Ta2WN3 in P3 by MACE-MPA-0 (machine-learned potential) -> C44 74.88 GPa, Poisson's ratio (Voigt–Reuss–Hill average) 0.382, vL (polycrystal) 5.130 km s⁻¹, speed of sound (shear waves, polycrystal) 2.240 km s⁻¹, ΘD (elastic) 338.3 K
YScInN3 in C2/m, at 8 GPa by LDA -> calculated VBM–CBM gap 1.00 eV
K2PdC2 in P-3m1, -1.2% uniaxial strain along [0001] by PBE -> calculated lowest direct bandgap 1.367 eV; vs experiment: unstrained K2PdC2 (P-3m1): smallest direct gap = 2.55 eV (powder, diffuse reflectance)
AuInTe2 in P-6m2, at 2 GPa by LAK -> DOS near EF (about ±0.4 eV) 0.415 states/eV per atom
infinite-layer CaCoO2 in P4/mmm, +0.8% uniaxial strain along [100] by SevenNet-l3i5 (machine-learned potential) -> strain-induced change in total energy 0.137 meV/atom, uniaxial stress σ (positive in tension) 0.466 GPa
Ba2SnTiO6 in P4/mmm, -1% biaxial strain in the (110) plane by CHGNet 0.3.0 (machine-learned potential) -> strain-induced change in total energy 2.470 meV/atom, average in-plane stress (tensile positive) -2.859 GPa
In2Al3P2As3 in R3m, -1.5% biaxial strain in the (11-20) plane by RPBE -> hole effective mass (harmonic mean over directions) 0.229 m_0, strain-induced change in total energy 4.587 meV/atom, average in-plane stress (tensile positive) -1.979 GPa
Pb2CGe in Pm by PBE (remark: doubtful) -> DOS near EF (about ±0.2 eV) 0.324 states/eV per atom
InBBi2 in R3m by PBE -> average volume per atom 28.3 A^3/atom
PtNi3Ge4 in R3 by PBEsol (remark: doubtful) -> lattice constant c 7.862 Å
C in R-3m, -1.6% biaxial strain in the (0001) plane by rev-vdW-DF2 -> lowest zone-center optical phonon frequency (negative if imaginary) 14.28 cm^-1
iron palladium in R-3m, spins ferromagnetic by r2SCAN -> calculated VBM–CBM gap 0.00 eV
Ti2Nb3N5 in C2/m, +2% uniaxial strain along [100] by r2SCAN -> cell parameter a 10.50 Å, b lattice parameter 3.027 Å, lattice constant c 7.488 Å, crystallographic density Dx 7.163 g/cm³, mean nearest-neighbor separation 2.143 Å, shortest bond length from Nb to its first coordination sphere 2.199 Å
HgInGaTe4 in I-4, +1.5% biaxial strain in the (001) plane by PET-OMAD-S (machine-learned potential) -> strain-induced change in total energy 1.195 meV/atom, average in-plane stress (tensile positive) 0.384 GPa
CuPt-ordered In2AsSb in R3m by r2SCAN -> average volume per atom 31.9 A^3/atom
Sn8SiC in Imm2 by r2SCAN+rVV10 -> DOS near EF (about ±0.2 eV) 0.201 states/eV per atom
Ta2WC3 in P-3m1 by PBEsol -> DOS near EF (about ±0.2 eV) 0.368 states/eV per atom
tetragonal zirconium(IV) oxide by CHGNet 0.3.0 (machine-learned potential) -> average volume per atom 11.7 A^3/atom; vs experiment: volume = 11.13 Å³/atom (diffraction)
TiTaCo6 in P4/mmm, +4.5% biaxial strain in the (100) plane, other dimensions held by PBE -> DOS near EF (about ±0.2 eV) 1.077 states/eV per atom, spin polarisation in the vicinity of the Fermi level -86.67 %, largest local spin magnetic moment μ_spin 1.143 μ_B, strain-induced change in total energy 59.44 meV/atom, average in-plane stress (tensile positive) 16.64 GPa
In2Ga2Al3P7 in I-4m2, -2% uniaxial strain along [001] by PBEsol -> me* 0.33 m_0
Mg2LaCo9 in R-3m by PBE -> DOS near EF (about ±0.4 eV) 1.215 states/eV per atom
TiCo in P-6m2 by LAK -> DOS near EF (about ±0.2 eV) 1.326 states/eV per atom, average Fermi velocity 2.267 10⁵ m/s
PbSnP2 in P3m1 by PBE+D3(BJ) -> enthalpy of formation 0.11 eV atom⁻¹
RbF, sheet by r2SCAN -> EA 0.37 eV